DFT results

| Compound | Space group | System | Functional | Remark | Result | expt. |
|---|---|---|---|---|---|---|
| MnCoZn₄ | Immm | - | DFT (PBEsol) | - | density of states within about 0.2 eV of the Fermi level 0.448 states/eV per atom; spin polarisation near the Fermi level -26.38 %; largest spin moment on one atom 3.310 μB | - |
| corundum-type Mg₄Ta₂O₉ | - | +3% biaxial strain in the (11-20) plane, other dimensions held | DFT (PBEsol) | - | mean distance to the nearest neighbour 1.989 Å; shortest distance from O to its first shell of neighbours 1.913 Å; longest distance from O to its first shell of neighbours 2.265 Å | - |
| ThCuPO | P4/nmm | +1% biaxial strain in the (110) plane | HSE06 hybrid DFT | - | density of states within about 0.2 eV of the Fermi level 0.021 states/eV per atom | - |
| Cu₅Fe | Cmmm | - | DFT-LDA | - | net moment 0.46 μB per atom | - |
| HfPd8 | I4/mmm | +2% uniaxial strain along [001] | HSE06 hybrid DFT | - | calculated band gap 0.00 eV | - |
| LaPtAlGe | Cmcm | +1% uniaxial strain along [010] | r2SCAN meta-GGA | - | density of states within about 0.2 eV of the Fermi level 0.580 states/eV per atom; energy relative to the unstrained cell 0.560 meV/atom; uniaxial stress, positive in tension 0.768 GPa | - |
| V₅Ge | Cmmm | - | DFT (PBEsol) | - | calculated band gap 0.00 eV | - |
| NiCu₆Zn | P4/mmm | - | DFT (PBEsol) | - | volume 11.4 Å³ per atom | - |
| CH₃SiNO | Pnma | - | r²SCAN+rVV10 | - | energy of formation -0.36 eV per atom | - |
| gray Se | - | - | DFT-LDA | doubtful: it relaxed to a cell whose proportions differ from the given one's by over 8% | volume 22.9 Å³ per atom | volume = 27.26 Å³/atom (diffraction) |
| FeCo₂B | Pnma | - | PBEsol+DMFT | - | largest lasting moment of a d shell in the paramagnet 1.558 μB; largest instantaneous moment of a d shell 2.230 μB; mass enhancement of the quasiparticles 2.462 | - |
| Li4OBr2 | I4/mmm | -1% biaxial strain in the (110) plane | r2SCAN meta-GGA | - | volume 14.7 Å³ per atom | - |
| ZrTiSe₄ | P2/m | -3% biaxial strain in the (001) plane, other dimensions held | PBEsol+DMFT | - | largest lasting moment of a d shell in the paramagnet 0.000 μB; largest instantaneous moment of a d shell 1.472 μB; mass enhancement of the quasiparticles 1.056 | - |
| CaIrO3-type Al₂O₃ | Cmcm | at 6 GPa | r2SCAN meta-GGA | - | volume 7.9 Å³ per atom | Al2O3 (R-3c) at ambient pressure: volume = 8.50 Å³/atom (diffraction) |
| RbKC2O2 | Cmcm | -1.5% uniaxial strain along [010] | HSE06 hybrid DFT | - | volume 17.7 Å³ per atom | - |
| Ge₃NbO₈ | Cmmm | on the lattice of Hf3NbO8 | DFT (PBEsol) | - | mean distance to the nearest neighbour 2.155 Å; mean distance from the Ge site to its 8 nearest neighbours 2.172 Å | - |